First-principles data

At the r²SCAN level, Bi2MgO4 (space group P4/ncc, no. 130) shows a mean atomic volume of 15.5 Å³ per atom. According to r²SCAN, Li5Ag15Po3 (space group P-3, no. 147) has a mean atomic volume of 21.1 Å³ per atom. At the r²SCAN level, Pr4Ru3Rh12Hg9B8 (space group P-62m, no. 189) shows a mean atomic volume of 16.3 Å³ per atom. According to r²SCAN, MgTl2SiP4 (space group I-42m, no. 121) has a mean atomic volume of 24.0 Å³ per atom. At the HSE06+D3 level, ScSbO2S (space group Pnma, no. 62) shows a mean atomic volume of 15.9 Å³ per atom. According to r²SCAN+rVV10, ordered In0.5Ga0.5As (space group Pca21, no. 29) has a mean atomic volume of 25.2 Å³ per atom. Experiment gives Sr2CdAs2 (Cmc21) a volume of 28.52 Å³/atom (150 K, diffraction). At the r²SCANh level, Sr2CdAs2 (space group Cmc21, no. 36) shows a mean atomic volume of 28.9 Å³ per atom. At the r²SCAN+rVV10 level, CuAu2TaTe4 (space group I222, no. 23) shows a mean atomic volume of 28.5 Å³ per atom.